When tetragonal Nd₂MnReSn₂ [P4̄m2] (at p = 1.5 GPa) is calculated with DFT (PBEsol) (remark: doubtful), the net spin moment is 1.6 μB per atom.
When rhombohedral Al₇P₂AsSb₄ [R3m] is calculated with r2SCAN meta-GGA, the density is 3.733 g cm⁻³, the mean distance to the closest neighbouring atom is 2.499 Å, the a-axis lattice constant is 4.176 Å, the cell parameter along the c axis is 71.84 Å and the average distance from the Al site to its 4 nearest neighbors is 2.563 Å.
When rhombohedral RbBrCl₂ [R3̄m] ((0001) plane strained biaxially by +2%) is calculated with GW (G₀W₀@PBE), the calculated bandgap is 5.1 eV.
When ScIn2YN4 [Pmm2] is calculated with MACE-MPA-0 (machine-learned potential), the isotropic shear modulus μ (Hill approximation) is 35.38 GPa, the Young's modulus (Voigt–Reuss–Hill average) is 95.66 GPa, the Poisson's ratio (Hill) is 0.352, the longitudinal wave velocity of the polycrystalline aggregate is 5.399 km s⁻¹, the v_t (polycrystal) is 2.582 km s⁻¹ and the elastic Debye temperature θ_D is 340.2 K.
When trigonal Ba₂ScAl₃O₈ [P3] is calculated with HSE06 hybrid DFT, the density is 3.970 g cm⁻³, the mean distance to the closest neighbouring atom is 1.920 Å, the a-axis lattice constant is 5.319 Å, the cell parameter along the c axis is 9.022 Å and the average distance from the Sc site to its 4 nearest neighbors is 1.948 Å.
We ran MACE-MPA-0 (machine-learned potential) on C15 ScAl₂ and found that its volume is 18 Å³/atom.
When melonite (nickel ditelluride) is calculated with vdW-DF3-opt2, the calculated bandgap is 0.0 eV. When NiTe2 (P-3m1) is measured, the band gap is 0 eV (a metal, no gap).
When monoclinic Ir₄Rh₂NiAl₇ [C2/m] is calculated with DFT (PBEsol), the density of states within about 0.4 eV of the Fermi energy is 0.354 states/eV per atom.
When tetragonal BaHgAsF [P4/nmm] is calculated with PET-MAD-S 1.6 (machine-learned potential), the ΔH_f is -1.9 eV/atom.
We ran DFT (PBEsol) on orthorhombic Pt₇Ge₄ [Imm2] (using the Ni₇Ge₄ cell parameters) and found that its density of states within about 0.4 eV of the Fermi energy is 0.303 states/eV per atom.
We ran HSE06 hybrid DFT on orthorhombic V₆Cr₅In [Immm] (remark: doubtful: it includes the strain energy of another functional's geometry) and found that its ΔH_f is 0.4 eV/atom.
We ran WC on monoclinic Pb₃MoO₆ [C2/m] and found that its hole effective mass m_h* harmonically averaged over directions is 0.595 m₀.
When tetragonal Ca₂FePbO₆ [I4/m] is calculated with r2SCAN meta-GGA (remark: not the ground state), the net spin moment is 0.4 μB per atom.
When monoclinic ZrSnS₂Se₂ [Cm] is calculated with HSE06+D3(BJ), the ΔH_f is -1.1 eV/atom.
When rhombohedral Pb₅SnZnSe₇ [R3m] (at p = 1.5 GPa) is calculated with SOGGA11, the calculated bandgap is 0.0 eV.
When orthorhombic Al₆P₄SbAs [C222] is calculated with B3LYP, the calculated bandgap is 2.4 eV.
We ran HSE06 hybrid DFT on rhombohedral MgMnIn₄Se₈ [R3m] (remark: not the ground state) and found that its net spin moment is 0.4 μB per atom.
We ran DFT (PBEsol) on rhombohedral PdSnF₆ [R3̄m] and found that its volume is 13 Å³/atom.
We ran TASK on sinoite (disilicon dinitride oxide) (applied [100]–[010] shear of +2.4%) and found that its electron effective mass m* is 0.47 m₀.
When triclinic Ca₂CrP₃ [P1̄] ((001) plane strained biaxially by -2%) is calculated with PBEsol+DMFT, the largest paramagnetic-state d-shell local moment at long times is 0.495 μ_B, the highest instantaneous on-site magnetic moment of the d electrons is 2.012 μ_B and the effective mass enhancement is 1.355.
We ran DFT (PBEsol) on rhombohedral BaMnS₂O₈ [R3̄] and found that its volume is 13 Å³/atom.
We ran r2SCAN+rVV10 on orthorhombic Ag₆Cu₂Zn [Fmmm] and found that its volume is 15 Å³/atom.
We ran r2SCAN meta-GGA on orthorhombic Hf₃NiO [Cmcm] and found that its ΔH_f is -1.4 eV/atom.
We ran PET-OMat-S (machine-learned potential) on monoclinic RbCrS₂ [C2/c] (remark: doubtful: it relaxed to a cell whose proportions differ from the given one's by over 8%) and found that its volume is 27 Å³/atom.